{"formula": "Pd2ZrSb", "sg": "P6_3/mmc, No. 194", "xc": "LDA", "density of states within about 0.4 eV of the Fermi level [states/eV per atom]": 0.561}
{"formula": "ZnMgGe2P4", "sg": "I-4, No. 82", "xc": "HSE", "hole mass (harmonic mean over directions) [m_e]": 0.279}
{"formula": "IrCs4S4", "sg": "C2/m, No. 12", "xc": "r²SCAN", "remark": "not the ground state", "transverse speed of sound in a polycrystal [km/s]": 1.296, "elastic Debye temperature [K]": 130.7}
{"formula": "BaCaF2", "sg": "R-3m", "case": "(10-10) surface, 3.8 Å film", "xc": "HSEsol", "computed band gap [eV]": 0.00}
{"formula": "CoBaKH6", "sg": "F-43m, No. 216", "case": "neutral H self-interstitial (H(i)), calculated in a cell of 36 atoms", "xc": "r²SCAN", "computed widest gap near the Fermi level [eV]": 1.462, "computed gap between filled and empty levels [eV]": 0.117}
{"formula": "Ti2PbBaO6", "sg": "Amm2, No. 38", "case": "neutral missing O atom (VO) (site 4 of 4), relative to the pure elements, supercell of 30 atoms", "xc": "BEEF-vdW", "remark": "doubtful: it includes the strain energy of another functional's geometry", "formation energy [eV]": 5.05}
{"formula": "Ta2MoCrN4", "sg": "P-6m2", "xc": "GGA-PBEsol", "volume [Å³ per atom]": 9.7}
{"formula": "MgCa3O4", "sg": "Pmmm, No. 47", "case": "Li-on-Mg substitution (LiMg), 1/4 substitution", "xc": "TASK", "remark": "doubtful: the moment doesn't fit the electron count, so bands are partly filled on this k-mesh", "net spin moment of the cell [μB]": 0.797, "largest spin moment on one atom [μB]": 0.066}
{"formula": "(010) CuI2Br surface", "sg": "P2_1/m, No. 11", "case": "slab thickness = 11.9 Å", "xc": "GGA-PBEsol", "remark": "doubtful: a missing or small moment may come from starting with too little spin, or none", "work function [eV]": 6.34}
{"formula": "(110) Cu5Ag surface", "sg": "P4/mmm, No. 123", "case": "slab thickness = 5.6 Å", "xc": "HSE", "remark": "doubtful: it includes the strain energy of another functional's geometry", "surface energy [J/m²]": 1.23}
{"formula": "(11-20) CuGePSe surface", "sg": "R3m, No. 160", "case": "slab thickness = 9.6 Å", "xc": "GGA-PBEsol", "density of states within about 0.2 eV of the Fermi level [states/eV per atom]": 0.164}
{"formula": "Ca4GeTe4Se", "sg": "I4, No. 79", "xc": "r²SCAN", "mean electron effective mass [electron masses]": 0.44}
{"formula": "PtCo7La2Si2", "sg": "C2/m, No. 12", "xc": "LDA", "computed band gap [eV]": 0.00}
{"formula": "Y2MgCa", "sg": "P4mm, No. 99", "case": "neutral missing Y atom (VY) (next to 4 Ca and 8 Y), relative to the pure elements, supercell of 32 atoms", "xc": "GGA-PBEsol", "formation energy [eV]": 1.87}
{"formula": "(001) RuK2Br6 surface", "sg": "C2/m, No. 12", "case": "slab thickness = 11.8 Å", "xc": "PBEsol+DMFT", "computed band gap [eV]": 0.00}
{"formula": "lanthanum sulfofluoride", "sg": "P-6m2, No. 187", "xc": "r²SCAN", "computed smallest direct gap [eV]": 2.022, "measured": "LaSF (P4/nmm): band gap 2.71 eV (powder, diffuse reflectance)"}
{"formula": "Bi2AgO3F", "sg": "P2_1/m, No. 11", "xc": "GGA-PBEsol", "remark": "without LO-TO splitting", "highest zone-center phonon frequency [cm⁻¹]": 541}
{"formula": "Zn2PN3", "sg": "Cmc2_1, No. 36", "case": "As-on-N substitution (AsN) (next to 1 P), 1/18 substitution", "xc": "vdW-DF-C09", "remark": "doubtful: it includes the strain energy of another functional's geometry", "substitution energy [eV]": 4.03}
{"formula": "Zn7AlCd4S12", "sg": "P3m1, No. 156", "case": "intermediate defect pair", "xc": "r2SCAN+D3(BJ)", "remark": "doubtful: the reference from which the result counts may be unsound", "interaction energy of the pair (negative for attraction) [eV]": 0.097}
{"formula": "(11-20) SmNaSe2 surface", "sg": "R-3m, No. 166", "case": "slab thickness = 4.2 Å", "xc": "r²SCAN", "largest spin moment on one atom [μB]": 5.069}
{"formula": "LaY3Te4", "sg": "Cmmm", "xc": "MVS", "density of states within about 0.4 eV of the Fermi level [states/eV per atom]": 0.591}
{"formula": "Ti2ZrN3", "sg": "P-3m1, No. 164", "case": "P-on-N substitution (PN) (site 4 of 4), 1/24 substitution", "xc": "MACE-MPA-0 (machine-learned potential)", "substitution energy [eV]": 2.78}
{"formula": "ZnMg4Se5", "sg": "R3m, No. 160", "xc": "r²SCAN", "hole mass (harmonic mean over directions) [m_e]": 0.530}
{"formula": "(11-20) Ca3STe2 surface", "sg": "P-3m1, No. 164", "case": "slab thickness = 6.4 Å", "xc": "HSE", "electron affinity [eV]": 2.60}